Simulation summary

| Compound | Space group | Case | Theory | Remark | Result | experimental value |
|---|---|---|---|---|---|---|
| Pb$_{3}$SrS$_{4}$ | Pm-3m, cubic | - | HSE06 hybrid DFT | - | theoretical minimum direct band gap 0.90 eV; theoretical energy gap including spin-orbit interaction 0.39 eV | - |
| Ti$_{2}$PbO$_{6}$ | P-31m, trigonal | - | the RPA on the bulk modulus (on r²SCAN's orbitals) | - | RPA bulk modulus 187 GPa | - |
| Ra2NF | R-3m | - | r2SCAN meta-GGA | - | formation energy -1.8 eV atom⁻¹ | - |
| SnGe$_{3}$Te$_{4}$ | R3m, rhombohedral | - | HSE06 hybrid DFT | - | theoretical minimum direct band gap 0.22 eV | - |
| arsenopyrite (FeAsS) | - | - | r2SCAN meta-GGA | - | energy change ΔE on losing sulfur as a solid 0.67 eV per S atom; first-step mass loss due to S release 9.8 % | - |
| Hg$_{2}$GdCa | Fm-3m, cubic | - | r²SCAN+rVV10 | - | maximum atomic magnetic moment μ$_{max}$ 7.22 Bohr magnetons; magnetization 0.00 T; magnitude of the spin polarization at the Fermi level 0.00 %; FM stabilisation energy against the most favourable competing order -27 meV per magnetic atom | - |
| K$_{6}$Na$_{2}$MnMo$_{6}$O$_{24}$·12H$_{2}$O | R-3m, rhombohedral | - | r²SCAN+U+rVV10 | the magnetic order is undecided | magnetic moment 0.0 μB per atom | - |
| Ba3(AsO4)2 | R-3m | - | HSE06 hybrid DFT | - | theoretical minimum direct band gap 6.57 eV | - |
| ZnHgSe$_{2}$ | R3m, rhombohedral | (01-15)-oriented surface | r²SCAN+rVV10 | may be polar | surface energy 0.5 J/m2 | - |
| bismuthinite (Bi$_{2}$S$_{3}$) | - | (101)-oriented surface | r²SCAN+rVV10 | - | surface energy 0.4 J/m2 | - |
| CuGa3P2Se2 | P-4m2 | - | r2SCAN meta-GGA | - | volume per atom 21 Å^3/atom | - |
| orthorhombic perovskite PbBaO$_{3}$ | - | - | r2SCAN meta-GGA | - | volume per atom 16 Å^3/atom | volume 15.44 Å³/atom (diffraction) |
| ThOTe | P4/nmm, tetragonal | (001)-oriented surface | r2SCAN meta-GGA | - | surface energy 0.1 J/m2 | - |
| Ti$_{3}$C$_{2}$ MXene | P6$_{3}$/mmc, hexagonal | - | r²SCAN+DMFT at 600 K with a fixed double counting, paramagnetic | - | gap in the paramagnetic DMFT spectral function 0.0 eV; DMFT mass enhancement 1/Z 1.12; DMFT Sommerfeld coefficient C$_{el}$/T per formula unit 3.5 mJ/(mol K²); largest unscreened (instantaneous) local moment along one axis within DMFT 1.53 Bohr magnetons; maximum persistent local moment μ$_{loc}$ (one Cartesian component, paramagnetic DMFT) 0.07 Bohr magnetons | - |
| B2 ZnTi | - | double counting: fixed, bands: r2scan, kelvin: 600 | r²SCAN+DMFT at 600 K with a fixed double counting, paramagnetic | - | gap in the paramagnetic DMFT spectral function 0.0 eV; DMFT mass enhancement 1/Z 1.21; DMFT Sommerfeld coefficient C$_{el}$/T per formula unit 1.4 mJ/(mol K²); long-lived local magnetic moment (DMFT) 0.13 Bohr magnetons; equal-time local moment from DMFT 1.693 Bohr magnetons | - |
| SnTi$_{3}$O$_{8}$ | Cmmm, orthorhombic | - | HSE06 hybrid DFT | - | theoretical E$_{g}$ 3.4 eV | - |